DFT results

Formula	Space group	System	Functional	Remark	Result	experiment
LaGaTe₃	No. 156	neutral Te-on-Ga antisite defect, vs. pure elements, 35 atoms/cell	PBE+D3(BJ)	-	formation energy 1.6 eV	-
Si₄GeC₃	No. 215	-	LDA	-	highest zone-centre vibration of the computed cell 673.7 cm⁻¹; energy of mixing from SiGe and SiC in the F-43m structure 397.6 meV/atom	-
monoclinic Li2ZrO3	C2/c	(010) surface, 9.1 Å film	PBEsol	-	electron affinity 2.4 eV	-
(010) InGaS₂Te surface	No. 44	t_film = 7.5 Å	PBEsol	-	electron affinity 3.2 eV	-
NbSe2	P63/mmc	-	PBE+D3(BJ)	-	lattice constant a 3.420 Å; lattice constant c 12.14 Å; density 6.774 g/cm³; mean distance to the nearest neighbour 2.590 Å; mean spacing of the layers 6.070 Å	a = 3.45 Å (hexagonal), density 6.3 g/cm³ (2H)
bcc metallic lithium	-	neutral Li self-interstitial, 54-atom simulation cell	PBE	-	largest shift of a host atom 1.213 Å	-
CsGaS2-mC16	C2/c	-	r2SCAN	-	calculated band gap 3.8 eV	-
VSiC2	P3m1	-	PBEsol	-	lattice constant a 3.111 Å; lattice constant c 10.35 Å; density 3.944 g/cm³; mean distance to the nearest neighbour 1.900 Å; shortest distance between two atoms 1.885 Å	-
Zr₃CN₂	No. 71	-	PBE	-	formation energy -1.5 eV per atom	-
(010) YSc₂In₂N₅ surface	No. 71	t_film = 4.7 Å	PBEsol	-	ionization potential 3.8 eV	-
L10 CoPt	P4/mmm	(101) surface, 8.7 Å film	MACE-MPA-0 (machine-learned potential)	-	surface energy 1.8 J/m²	-
WMoS₄	No. 51	nanosheet, 2 monolayers	PBE0@PBE	-	calculated band gap 2.5 eV	WMoS4 (alloy, P63/mmc): band gap 2.2 eV (1 layer, 300 K, scanning tunnelling spectroscopy)
HfSnO₄	No. 8	-	HSE06@PBE	-	calculated widest gap near the Fermi level 4.328 eV; calculated gap between filled and empty levels 4.328 eV	-
Cd₂Mg₅Hg₃S₈TeSe	No. 6	-	MACE-MPA-0 (machine-learned potential)	-	volume 26 Å³ per atom	-
GeSb2Se2Te2	R3m	sheet, 1 layer	rev-vdW-DF2	-	formation energy -0.1 eV per atom	-
Na₂TaNbO₆	No. 160	-	PBEsol	-	density 5.605 g/cm³; lattice constant a 5.575 Å; lattice constant c 13.73 Å; mean distance from Na to its 12 nearest neighbours 2.800 Å	-
(101) SrNi₂As₂ surface	No. 139	t_film = 11.6 Å	rVV10	doubtful: it includes the strain energy of another functional's geometry	surface energy 0.8 J/m²	-
shcherbinaite (vanadia)	-	(010) surface plane, t_film = 11.5 Å	PBEsol	-	mean distance to the nearest neighbour 1.688 Å; distance between the film's outermost nuclei 10.11 Å; shortest distance between two atoms 1.579 Å	-
(001) AuTeI surface	No. 14	t_film = 10.7 Å	r2SCAN	-	surface energy 0.2 J/m²	-
(010) MgZnO₂ surface	No. 12	t_film = 6.1 Å	HSE06@PBE	-	ionization potential 6.3 eV	-
YScB₄	No. 71	-	MACE-MPA-0 (machine-learned potential)	-	shear modulus (Hill average) 150.0 GPa; Young's modulus (Hill average) 353.5 GPa; highest zone-centre vibration of the computed cell 685.8 cm⁻¹; energy of mixing from ScB2 and YB2 in the P6/mmm structure 40.72 meV/atom; Poisson's ratio (Hill average) 0.178; longitudinal speed of sound in a polycrystal 9.238 km/s	-
InAlN2	P3m1	-	HSE06	-	calculated smallest direct gap 1.978 eV	Al0.5In0.5N (alloy, wurtzite, P63mc): optical gap 2.56 eV (film, sputtered on sapphire, degenerate n-type 10^20-10^21 cm-3, Burstein-Moss shifted)
WMoSe₄	No. 59	-	HSE06@PBE	-	calculated band gap 1.3 eV	Mo0.5W0.5Se2 (monolayer, P63/mmc): optical gap 1.57 eV (monolayer, 300 K, photoluminescence)
Si₂COS	No. 9	neutral vacancy on the O sublattice, 30-atom simulation cell	HSE06@PBE	-	calculated widest gap near the Fermi level 2.863 eV; calculated gap between filled and empty levels 2.863 eV	-